PET-MAD-S 1.6 (machine-learned potential) predicts that tetragonal BaHgAsF [P4/nmm, No. 129] has a volume of 23.6 Å³ per atom.

SOGGA gives rhombohedral InGa6As6Sb [R3m, No. 160] (pressurized to 2 GPa) a volume of 23.3 Å³ per atom.

r²SCAN+D3(BJ) predicts that triclinic C8H10N14O4 [P-1, No. 2] has a volume of 9.7 Å³ per atom. In the lab, it shows a volume of 9.96 Å³/atom (150 K, diffraction).

LDA predicts that tetragonal Hf2RePt [P4/mmm, No. 123] has a volume of 16.9 Å³ per atom.

r2SCAN gives Hf2Ta7C6 [P1] a volume of 13.1 Å³ per atom.

MEAM (force field) gives cubic MoPd [Pm-3m, No. 221] a volume of 15.1 Å³ per atom.

r²SCAN+D3(BJ) predicts that LiO2Br [P42/ncm] has a volume of 13.8 Å³ per atom.

r2SCAN gives Y5P4Sb [R-3m] (-3% biaxial strain in the (10-10) plane) a volume of 23.2 Å³ per atom.

PET-OMat-S (machine-learned potential) gives trigonal AgAu5Ga2Bi2 [P3m1, No. 156] a volume of 23.5 Å³ per atom.

MACE-MPA-0 (machine-learned potential) gives YAgSi [P-62m] a volume of 20.2 Å³ per atom.

HSE06 predicts that tetragonal YbNbO4 [I4_1/amd, No. 141] has a volume of 13.9 Å³ per atom.

r2SCAN predicts that hexagonal LuBr3 [P6_3/m, No. 176] has a volume of 34.8 Å³ per atom.

r2SCAN gives Zr5SnSi2 [I4/mcm] a volume of 20.4 Å³ per atom.

HISS gives monoclinic Ta5Al [C2/m, No. 12] (pressurized to 9 GPa) a volume of 17.0 Å³ per atom.

r²SCAN+D3(BJ) gives trigonal MgAl2GeO6 [P-3m1, No. 164] a volume of 10.4 Å³ per atom.

HSE06 gives orthorhombic Sr2Cu3O5 [Cmmm, No. 65] (ε_biax = -1% in the (010) plane) a volume of 13.2 Å³ per atom.

r2SCAN predicts that trigonal Sr3TiAl2O9 [P-3m1, No. 164] (+2% [0001] uniaxial strain) has a volume of 11.4 Å³ per atom.

r²SCAN+SOC gives orthorhombic Hf2NbSi2Ge [Cmmm, No. 65] a volume of 17.2 Å³ per atom.

PET-OMat-S (machine-learned potential) predicts that rhombohedral V4W [R-3m, No. 166] has a volume of 14.0 Å³ per atom.

MACE-MPA-0 (machine-learned potential) predicts that La2ErAg [I4/mmm] has a volume of 30.4 Å³ per atom.

MACE-MPA-0 (machine-learned potential) predicts that hexagonal CaCdPH [P6_3mc, No. 186] has a volume of 19.2 Å³ per atom.

LDA gives cubic CH4 [I-43m, No. 217] (pressurized to 1 GPa) a volume of 7.0 Å³ per atom.

PBEsol gives rhombohedral Au6Ga [R-3, No. 148] a volume of 16.9 Å³ per atom.

SevenNet-0 (machine-learned potential) predicts that MgBi2O6 [P-421m] has a volume of 13.8 Å³ per atom.

PBEsol gives tetragonal CaH2 [P4_2/mnm, No. 136] a volume of 15.2 Å³ per atom. In experiments on CaH2 (Pnma), the volume is 12.23 Å³/atom (293 K, diffraction).

optPBE-vdW gives tetragonal Ge9Sn [I-4, No. 82] (ε_biax = -0.8% in the (001) plane) a volume of 25.0 Å³ per atom.

PBEsol gives cubic BaSrNiSbO6 [F-43m, No. 216] a volume of 12.3 Å³ per atom.

PBEsol gives monoclinic SnGe7SeTe7 [Cm, No. 8] a volume of 26.3 Å³ per atom.

r²SCAN+rVV10+SOC predicts that monoclinic C10H10Cl4N2Pt [C2/m, No. 12] has a volume of 11.3 Å³ per atom. When C10H10Cl4N2Pt (C2/m) is measured, the volume is 11.74 Å³/atom (173 K, diffraction).

r2SCAN gives Al3Si5N9O [Pbcm] a volume of 10.2 Å³ per atom.

SevenNet-l3i5 (machine-learned potential) predicts that orthorhombic Ba2CdSb2 [Cmc2_1, No. 36] has a volume of 39.8 Å³ per atom.

r²SCAN+rVV10 gives tetragonal Cu2NiSn [P4/mmm, No. 123] a volume of 13.3 Å³ per atom. Experimentally, Cu2NiSn (Fm-3m) has a volume of 13.26 Å³/atom (diffraction).